At the r2SCANh level, YGG garnet shows a lattice constant a of 12.251 Å. As measured, Y3Ga5O12 (Ia-3d) has a = 12.273 Å (diffraction). At the hybrid DFT (HSE06) level, aragonite calcium carbonate (remark: of the electrons alone, at long wavelengths) shows a refr. index of 1.62 and a birefringence δ of 0.147. As measured, it has a refractive index of 1.632 (aragonite, at 589 nm, mean of principal indices) and a size of the birefringence of 0.155 (aragonite, at 589 nm). According to RPBE, cubic disodium molybdate has a static dielectric constant of 7.6. As measured, Na2MoO4 (Fd-3m) has a static permittivity of 4.1 (ceramic, microwave, 13.394 GHz). At the RPBE level, Rb$_2$In$_2$Te$_6$O$_{16}$ (P$\bar{1}$) shows a mean atomic volume of 20.1 Å3/atom. As measured, it has a volume of 17.27 Å³/atom (298 K, diffraction). At the SCAN level, Na2ZnSn2S6 (Fdd2) shows a mean atomic volume of 25.6 Å3/atom. In the lab, it shows a volume of 25.28 Å³/atom (293 K, diffraction). According to revTPSS, Mn$_2$CaO$_4$ marokite has an E$_f$ of -2.17 eV atom⁻¹. At the DFT (PBEsol) level, Ta$_4$Ba$_5$O$_{15}$ (P$\bar{3}$m1) shows a mean atomic volume of 14.1 Å3/atom. Experimentally, it has a volume of 14.23 Å³/atom (diffraction). According to r2SCAN0, Ni3Sn-type lanthanum trialuminide has a mean atomic volume of 22.3 Å3/atom. According to DFT-LDA, chalcopyrite manganese germanium diarsenide (remark: in its own antiferromagnetic order) has a magnetic moment per atom of 0.00 μB/atom. At the PBE0 level, K2Sn2S5 (C2/c) shows a mean atomic volume of 27.1 Å3/atom. According to r2SCAN+D4, CdGdCsSe$_3$ (Cmcm) has an E$_f$ of -1.59 eV atom⁻¹. According to r2SCAN+U, BaTm2CuO5 (Pnma) (remark: 4f levels left out) has a theoretical VBM–CBM gap of 2.15 eV. At the DFT (r2SCAN) level, A15 trimolybdenum silicide shows a bulk modulus B of 265 GPa. According to r2SCAN+D4, with HSE06's ε∞, rutile-type manganese difluoride has a static dielectric constant of 7.6. At the revPBE level, Cs$_2$CrO$_4$ (caesium chromate) (Pnma) shows a lattice constant a of 8.824 Å, a b-axis lattice constant of 6.583 Å and a unit-cell edge length c of 11.874 Å. When it is measured, a = 8.363, b = 6.226, c = 11.135 Å (diffraction, on the paper's own axes). At the DFT (r2SCAN) level, monoclinic chromium trichloride shows a mean atomic volume of 23.5 Å3/atom. As measured, CrCl3 (P3212) has a volume of 22.60 Å³/atom (diffraction).